First-principles data

Ru5Pd2Si2Ge2 (P3m1) by PET-OMat-S (machine-learned potential) => formation enthalpy -0.18 eV atom⁻¹
Nb2InO6 (C2/m) by OFR2 => electronic density of states near the Fermi level (within about 0.2 eV) 0.317 states/eV per atom
Na2AlBSe4 (I-4) by DFT (PBEsol) => electron band mass 0.22 m_e
Xe (Im-3m), at 4.5 GPa by DSH => calculated bandgap 9.16 eV; vs experimental value: Xe (Fm-3m) at ambient pressure: band gap = 9.3 eV (exciton series limit in absorption and reflection)